SCAN gives tetragonal RuSi₂ in No. 123 (remark: doubtful: it includes the strain energy of another functional's geometry) a formation energy of -0.45 eV per atom. In experiments on RuSi2 (phase not stated), the formation enthalpy is -16 kcal/mol (298 K).
HSE06 gives monoclinic BeCdHgSe₃ in No. 8 a unit-cell edge length a of 13.61 Å, a cell parameter along the b axis of 4.054 Å, a c lattice constant of 5.916 Å, a mass density of 6.309 g/cm^3, a mean NN distance of 2.378 Å and a β angle of the conventional unit cell of 115.7 °.
PET-OMAD-S (machine-learned potential) gives hexagonal ZrIrSi in No. 189 an atomic volume of 15.7 Å^3/atom.
HSE06 predicts that monoclinic Co₃NiAl₂ in No. 8 ((100) biaxial strain, ε = -1.6%) has a N(E) within ~0.2 eV of EF of 0.263 states/eV per atom, a degree of spin polarisation around EF of -11.18 % and a maximum local spin moment of 1.790 μ_B.
PBEsol predicts that hexagonal MnPtAl in No. 194 has a formation energy of -0.59 eV per atom.
r2SCAN predicts that monoclinic CoPtIr₂Ge₂Si₆ in No. 6 (-3% biaxial strain in (001), no Poisson relaxation) has a N(E) within ~0.4 eV of EF of 0.245 states/eV per atom and a half-trace of the in-plane stress tensor (compression negative) of -12.75 GPa.
PBEsol gives Heusler MnFe₂Si ((001) biaxial strain, ε = -1%) a magnetic moment of 0.75 μ_B/atom. In experiments on unstrained MnFe2Si (Fm-3m), the saturation moment per atom is 0.625 μB (isothermal magnetization at 100 K).
r2SCAN+rVV10 gives rhombohedral Ge₂Bi₂S₂Te₃ in No. 160 ((0001) biaxial strain, ε = +0.8%) a directional harmonic mean hole mass ⟨1/mh*⟩⁻¹ of 0.428 mₑ, an E_strained − E_unstrained of 0.849 meV/atom and a half-trace of the in-plane stress tensor (compression negative) of 0.655 GPa.
EAM (force field) predicts that tetragonal TiNi₅Cu₂ in No. 139 ((001) biaxial strain, ε = +0.8%) has an atomic volume of 11.8 Å^3/atom.
PBEsol gives cubic La₆BiSe₈ in No. 225 (remark: without LO-TO splitting) a maximum zone-center phonon frequency (no LO-TO splitting) of 186 1/cm.
PBEsol gives tetragonal Fe₆PtPdNi₂ in No. 99 a magnetic moment of 1.82 μ_B/atom.
r2SCAN gives triclinic KPH in No. 1 (uniaxial [100] strain of +1.5%) (remark: doubtful: this method may have relaxed the cell to another structure than the given one) a conduction-band effective mass of 0.52 mₑ.
LDA+SOC predicts that hexagonal UPd₂Ga₃ in No. 191 (remark: not the ground state) has a magnetic moment of 0.25 μ_B/atom.
HSE06 predicts that Sc4Sb2PSe in P4/mmm has a lowest zone-center optical phonon frequency (negative if imaginary) of 71.23 1/cm.
HSE06+D3 predicts that monoclinic TlGaCl₆ in No. 5 has a mass density of 3.810 g/cm^3, a mean NN distance of 2.402 Å, a unit-cell edge length a of 6.365 Å, a cell parameter along the b axis of 11.01 Å, a c lattice constant of 6.405 Å and a β angle of the conventional unit cell of 109.0 °.
PBEsol predicts that monoclinic V₂Mo₂O₇ in No. 12 has an atomic volume of 12.1 Å^3/atom.
PBEsol gives cubic magnesium scandium sulfide in No. 227 (uniaxial [001] strain of +1.5%) (remark: without LO-TO splitting) a maximum zone-center phonon frequency (no LO-TO splitting) of 362 1/cm.
r2SCAN gives orthorhombic bismuth triselenide in No. 62 (uniaxial [010] strain of -0.75%) a maximum first-shell bond length around selenium of 3.208 Å and a mean ε_trans of 0.346 %.
SevenNet-0 (machine-learned potential) predicts that NaHF2 in R-3m has an atomic volume of 12.3 Å^3/atom. Experimentally, it has a volume of 11.98 Å³/atom (diffraction).
rev-vdW-DF2 predicts that tetragonal Zr₃B₂ in No. 127 has an atomic volume of 15.0 Å^3/atom.
r2SCAN predicts that monoclinic V₂Mo₅ in No. 12 has a unit-cell edge length a of 9.797 Å, a cell parameter along the b axis of 3.105 Å, a c lattice constant of 6.928 Å, a mass density of 9.257 g/cm^3, a mean NN distance of 2.676 Å and a β angle of the conventional unit cell of 98.01 °.
HSE06+D3(BJ) predicts that A7 elemental phosphorus in No. 166 (under uniaxial strain of +1% in the [11̄00] direction, other dimensions fixed) has a computed energy band gap of 0.00 eV. Experiment gives unstrained P (black phosphorus (orthorhombic), Cmce) a band gap of 0.33 eV (4.4 K, scanning tunneling spectroscopy).
r2SCAN gives tetragonal SrAuCdGe₂ in No. 119 an atomic volume of 22.3 Å^3/atom.
HSE06 gives tetragonal Sn₂CrTe₂F₂ in No. 115 ((001) biaxial strain, ε = +4.5%) (remark: not the ground state) a magnetic moment of 0.00 μ_B/atom.